Computed values

We ran r²SCAN on tetragonal CoMnSi2N4 in I-4, #82 and found that its V/N is 10.3 A^3/atom. When cubic EuAu2In intermetallic in Fm-3m, #225 is calculated with GGA-PBE, the V/N is 23.2 A^3/atom. When K3CrI3Cl2 in C2/c is calculated with r2SCAN+U+rVV10, the V/N is 33.9 A^3/atom. Measurements on Hg3Te2Br2 (I213) find a volume of 31.01 Å³/atom (diffraction). When monoclinic Hg3Te2Br2 in C2, #5 is calculated with optB86b-vdW, the V/N is 33.0 A^3/atom. When monoclinic silver manganese fluoride AgMnF6 in P2/c, #13 is calculated with r2SCAN+U, the V/N is 13.1 A^3/atom. When K2CoO2 in P21/c is calculated with r²SCAN, the V/N is 18.8 A^3/atom. When Lu12Ni2In3 in I4/mmm is calculated with r²SCAN, the V/N is 25.2 A^3/atom. When rhombohedral Hf6Pd3Au4Sn7 intermetallic in R3, #146 is calculated with r²SCAN, the V/N is 22.6 A^3/atom. We ran r2SCAN+rVV10 on triclinic copper oxide Cu7O8 in P-1, #2 and found that its V/N is 10.6 A^3/atom. Experiment gives MgAl2O4 (Fd-3m) a volume of 9.45 Å³/atom (diffraction). When monoclinic magnesium aluminum oxide MgAl2O4 in P2/c, #13 is calculated with r²SCAN, the V/N is 9.5 A^3/atom. We ran GGA-PBE on NbV2 in Fd-3m and found that its V/N is 15.2 A^3/atom. We ran r²SCAN on hexagonal manganese cobalt nickel germanide Mn2CoNiGe2 in P-6m2, #187 and found that its V/N is 12.8 A^3/atom. We ran r²SCAN on RbFeO(SO4) in P21 and found that its V/N is 17.2 A^3/atom. We ran r²SCAN on MoFe3Si6 in P-4c2 and found that its V/N is 12.8 A^3/atom. When tetragonal EuAlHO2 in P4/mmm, #123 is calculated with r²SCAN, the V/N is 10.5 A^3/atom. When rhombohedral hafnium nickel osmium boride Hf3Ni4Os3B2 in R3m, #160 is calculated with r²SCAN, the V/N is 13.4 A^3/atom. We ran r²SCAN on orthorhombic rubidium sodium tantalum sulfide Rb2NaTaS4 in Fddd, #70 and found that its V/N is 32.8 A^3/atom. We ran r2SCAN+rVV10 on KSc2InSe4 in P2/m and found that its V/N is 25.3 A^3/atom. We ran r2SCAN+rVV10 on BaPb2Cl6 in P-3m1 and found that its V/N is 29.4 A^3/atom. We ran r2SCAN+rVV10 on Rb2CrI4 in Cmce and found that its V/N is 41.3 A^3/atom. In the lab, Ac2O3 (P-3m1) shows a volume of 18.16 Å³/atom (diffraction). We ran r²SCAN on trigonal actinium oxide Ac2O3 in P-3m1, #164 and found that its V/N is 18.3 A^3/atom. We ran r2SCAN+U on rhombohedral Ag3Mn2Sb3O12 in R3, #146 and found that its V/N is 12.8 A^3/atom. Experiment gives Ba3Er4O9 (R3) a volume of 16.76 Å³/atom (diffraction). We ran r²SCAN on Ba3Er4O9 in R3 and found that its V/N is 16.5 A^3/atom. When monoclinic NaLi5B2N4 in P2/m, #10 is calculated with r²SCAN, the V/N is 9.8 A^3/atom. We ran r²SCAN on hexagonal Li5ON in P-6m2, #187 and found that its V/N is 11.4 A^3/atom. As measured, Sr3Rh8B6 (Fmmm) has a volume of 13.92 Å³/atom (diffraction). We ran r²SCAN on orthorhombic strontium rhodium boride Sr3Rh8B6 in Fmmm, #69 and found that its V/N is 14.0 A^3/atom. When orthorhombic ReIr intermetallic in Pmma, #51 (spin-restricted) is calculated with r²SCAN, the V/N is 14.3 A^3/atom. In the lab, CsSn (I41/acd) shows a volume of 45.51 Å³/atom (295 K, diffraction). When tetragonal CsSn intermetallic in I-4, #82 is calculated with r²SCAN, the V/N is 53.0 A^3/atom. We ran GGA-PBE on La3Ir7B2 in R-3m and found that its V/N is 16.8 A^3/atom. We ran r²SCAN on rhombohedral mercury platinum fluoride HgPtF6 in R-3m, #166 and found that its V/N is 12.5 A^3/atom. When AlCr3O6 in P2 is calculated with r2SCAN+U, the V/N is 9.4 A^3/atom. We ran r²SCAN on trigonal CsScP2O7 in P312, #149 and found that its V/N is 14.8 A^3/atom.